We ran DFT (PBE) on rhombohedral Mg1 O6 Sn2 Zn1 (R3, rhombohedral) (+2% biaxial strain parallel to (11-20)) and found that its c lattice constant is 14.59 angstrom, its ρ is 5.799 g/cm^3, its average nearest-neighbor distance is 2.063 angstrom, its shortest center-to-vertex distance in the Zn coordination polyhedron is 2.046 angstrom, its longest center-to-vertex distance in the Zn coordination polyhedron is 2.086 angstrom and its strain perpendicular to the (11-20) plane is -1.485 %. When RbCuTiN2 (P-4m2) (-3% uniaxial strain along [100]) is calculated with DFT (r2SCAN), the c lattice constant is 6.529 angstrom, the ρ is 4.529 g/cm^3, the average nearest-neighbor distance is 2.180 angstrom, the shortest center-to-vertex distance in the Rb coordination polyhedron is 2.905 angstrom, the longest center-to-vertex distance in the Rb coordination polyhedron is 3.630 angstrom and the average lateral strain is 0.804 %. When cooperite (platinum(II) sulfide) (-3% biaxial strain parallel to (100)) is calculated with DFT (PBEsol), the c lattice constant is 5.886 angstrom, the ρ is 10.63 g/cm^3, the average nearest-neighbor distance is 2.270 angstrom, the shortest center-to-vertex distance in the Pt coordination polyhedron is 2.263 angstrom, the longest center-to-vertex distance in the Pt coordination polyhedron is 2.292 angstrom and the strain perpendicular to the (100) plane is 2.995 %. As measured, unstrained PtS (P42/mmc) has a density of 10.25 g/cm³. As measured, unstrained PtS (tetragonal, P42/mmc) has a = 3.48, c = 6.11 Å (X-ray diffraction). We ran DFT (PBE) on tetragonal thallium monotelluride (I4/mcm, tetragonal) (-2% biaxial strain parallel to (100)) and found that its c lattice constant is 6.076 angstrom, its ρ is 8.194 g/cm^3, its average nearest-neighbor distance is 3.273 angstrom, its shortest center-to-vertex distance in the Tl coordination polyhedron is 3.481 angstrom, its longest center-to-vertex distance in the Tl coordination polyhedron is 3.916 angstrom and its strain perpendicular to the (100) plane is 2.360 %. When unstrained TlTe (W5Si3 derivative, I4/mcm) is measured, a = 12.95, c = 6.18 Å. When unstrained TlTe (tetragonal, I4/mcm) is measured, the density is 8.42 g/cm³. We ran DFT (PBEsol) on Zn5S4Se (R3m) (+0.5% uniaxial strain along [1-100]) and found that its c lattice constant is 46.94 angstrom, its ρ is 4.460 g/cm^3, its average nearest-neighbor distance is 2.331 angstrom, its shortest center-to-vertex distance in the Zn coordination polyhedron is 2.316 angstrom, its longest center-to-vertex distance in the Zn coordination polyhedron is 2.438 angstrom and its average lateral strain is -0.114 %. We ran DFT (PBE) on Li2ZnCdP2 (P-4m2) (+2% uniaxial strain along [100]) and found that its c lattice constant is 5.920 angstrom, its ρ is 3.966 g/cm^3, its average nearest-neighbor distance is 2.549 angstrom, its shortest center-to-vertex distance in the Zn coordination polyhedron is 2.504 angstrom, its longest center-to-vertex distance in the Zn coordination polyhedron is 2.543 angstrom and its average lateral strain is -0.385 %. We ran DFT (PBEsol) on tetragonal Hf1 O6 Pb2 Sn1 (I4/m, tetragonal) (-0.8% biaxial strain parallel to (100)) and found that its c lattice constant is 8.188 angstrom, its ρ is 9.989 g/cm^3, its average nearest-neighbor distance is 2.167 angstrom, its shortest center-to-vertex distance in the Pb coordination polyhedron is 2.621 angstrom, its longest center-to-vertex distance in the Pb coordination polyhedron is 3.164 angstrom and its strain perpendicular to the (100) plane is 0.731 %. We ran DFT (PBE) on trigonal Ni1 Pd1 (P-3m1, trigonal) (uniaxially strained by -1% along [11-20]) and found that its c lattice constant is 12.87 angstrom, its ρ is 10.33 g/cm^3, its average nearest-neighbor distance is 2.551 angstrom, its shortest center-to-vertex distance in the Pd coordination polyhedron is 2.632 angstrom, its longest center-to-vertex distance in the Pd coordination polyhedron is 2.840 angstrom and its average lateral strain is 0.326 %. When α-lithium aluminate (+0.5% biaxial strain parallel to (11-20)) is calculated with DFT (LDA), the c lattice constant is 14.04 angstrom, the ρ is 3.486 g/cm^3, the average nearest-neighbor distance is 1.944 angstrom, the shortest center-to-vertex distance in the Li coordination polyhedron is 2.080 angstrom, the longest center-to-vertex distance in the Li coordination polyhedron is 2.086 angstrom and the strain perpendicular to the (11-20) plane is -0.144 %. In experiments on unstrained LiAlO2 (α, R-3m), a = 2.799, c = 14.18 Å and the density is 3.401 g/cm³. When tetragonal As2 K1 Mg2 Na1 (P4mm, tetragonal) (-1.5% biaxial strain parallel to (100)) is calculated with DFT (PBEsol), the c lattice constant is 7.353 angstrom, the ρ is 2.993 g/cm^3, the average nearest-neighbor distance is 2.842 angstrom, the shortest center-to-vertex distance in the Mg coordination polyhedron is 2.667 angstrom, the longest center-to-vertex distance in the Mg coordination polyhedron is 2.705 angstrom and the strain perpendicular to the (100) plane is 0.587 %. We ran DFT (PBE) on double perovskite strontium copper tungstate (uniaxially strained by -3% along [100]) and found that its c lattice constant is 8.848 angstrom, its ρ is 6.749 g/cm^3, its average nearest-neighbor distance is 2.079 angstrom, its shortest center-to-vertex distance in the Cu coordination polyhedron is 1.954 angstrom, its longest center-to-vertex distance in the Cu coordination polyhedron is 1.970 angstrom and its average lateral strain is 1.158 %. When unstrained Sr2CuWO6 (I4/m) is measured, a = 5.417, c = 8.398 Å (diffraction). When rhombohedral C2 Ta1 Ti1 (R-3m, rhombohedral) (uniaxially strained by -2.4% along [1-100]) is calculated with DFT (PBE), the c lattice constant is 15.34 angstrom, the ρ is 9.914 g/cm^3, the average nearest-neighbor distance is 2.171 angstrom, the shortest center-to-vertex distance in the Ti coordination polyhedron is 2.164 angstrom, the longest center-to-vertex distance in the Ti coordination polyhedron is 2.193 angstrom and the average lateral strain is 0.537 %. When tetragonal S1 Se1 Sn3 Te1 (I4mm, tetragonal) (-1% biaxial strain parallel to (100)) is calculated with DFT (PBEsol), the c lattice constant is 17.96 angstrom, the ρ is 6.096 g/cm^3, the average nearest-neighbor distance is 2.841 angstrom, the shortest center-to-vertex distance in the Se coordination polyhedron is 2.833 angstrom, the longest center-to-vertex distance in the Se coordination polyhedron is 3.253 angstrom and the strain perpendicular to the (100) plane is 0.764 %. We ran DFT (PBE) on hexagonal Co6 Li1 P4 (P-6m2, hexagonal) (+1.5% biaxial strain parallel to (10-10)) and found that its c lattice constant is 3.380 angstrom, its ρ is 6.408 g/cm^3, its average nearest-neighbor distance is 2.261 angstrom, its shortest center-to-vertex distance in the P coordination polyhedron is 2.168 angstrom, its longest center-to-vertex distance in the P coordination polyhedron is 2.338 angstrom and its strain perpendicular to the (10-10) plane is -1.048 %. When rhombohedral Al1 La1 O6 Sc1 Y1 (R3, rhombohedral) (+2.4% biaxial strain parallel to (10-10)) is calculated with DFT (r2SCAN), the c lattice constant is 13.66 angstrom, the ρ is 5.404 g/cm^3, the average nearest-neighbor distance is 2.023 angstrom, the shortest center-to-vertex distance in the O coordination polyhedron is 1.903 angstrom, the longest center-to-vertex distance in the O coordination polyhedron is 2.314 angstrom and the strain perpendicular to the (10-10) plane is -1.516 %. We ran PBE+D3(BJ) on AlBAs2 (P-6m2) (remark: doubtful) and found that its c lattice constant is 6.665 angstrom. We ran DFT (PBEsol) on trigonal Au2 In3 Ni2 Sn3 (P3m1, trigonal) (-0.8% biaxial strain parallel to (10-10)) and found that its c lattice constant is 12.90 angstrom, its ρ is 9.889 g/cm^3, its average nearest-neighbor distance is 2.618 angstrom, its shortest center-to-vertex distance in the Au coordination polyhedron is 2.584 angstrom, its longest center-to-vertex distance in the Au coordination polyhedron is 3.000 angstrom and its strain perpendicular to the (10-10) plane is 0.913 %. When trigonal Ag1 Cl6 Cu5 (P3m1, trigonal) (uniaxially strained by +1.5% along [11-20]) is calculated with DFT (LDA) (remark: doubtful), the c lattice constant is 18.96 angstrom. We ran PBE+D3(BJ) on trigonal zirconium molybdate (P-3m1, trigonal) (+1.5% biaxial strain parallel to (0001)) (remark: doubtful) and found that its c lattice constant is 5.513 angstrom. We ran DFT (PBEsol) on tetragonal Ge3 S1 Te2 (I4/mmm, tetragonal) (remark: doubtful) and found that its c lattice constant is 17.13 angstrom. We ran DFT (PBEsol) on SrLaGaO4 (I4mm) (-0.5% biaxial strain in the (100) plane) and found that its c lattice constant is 12.43 angstrom, its ρ is 6.532 g/cm^3, its average nearest-neighbor distance is 2.096 angstrom, its shortest center-to-vertex distance in the O coordination polyhedron is 1.916 angstrom, its longest center-to-vertex distance in the O coordination polyhedron is 2.395 angstrom and its strain perpendicular to the (100) plane is 0.411 %. Experimentally, unstrained SrLaGaO4 (K2NiF4 type, I4/mmm) has a density of 6.388 g/cm³. We ran DFT (PBE) on rhombohedral Pb5 S4 Se1 (R-3m, rhombohedral) (uniaxially strained by +1.6% along [1-100]) and found that its c lattice constant is 52.07 angstrom, its ρ is 7.416 g/cm^3, its average nearest-neighbor distance is 3.017 angstrom, its shortest center-to-vertex distance in the Se coordination polyhedron is 3.091 angstrom, its longest center-to-vertex distance in the Se coordination polyhedron is 3.097 angstrom and its average lateral strain is -0.480 %. When tetragonal O4 Sn1 Zr1 (I-4m2, tetragonal) is calculated with DFT (PBEsol) (remark: doubtful), the c lattice constant is 10.79 angstrom and the average distance from the Sn site to its 6 nearest neighbors is 2.072 angstrom. We ran DFT (PBEsol) on hexagonal Hf1 N2 Nb1 (P-6m2, hexagonal) (uniaxially strained by -1% along [11-20]) and found that its c lattice constant is 5.513 angstrom, its ρ is 11.46 g/cm^3, its average nearest-neighbor distance is 2.204 angstrom, its shortest center-to-vertex distance in the Nb coordination polyhedron is 2.192 angstrom, its longest center-to-vertex distance in the Nb coordination polyhedron is 2.203 angstrom and its average lateral strain is 0.242 %.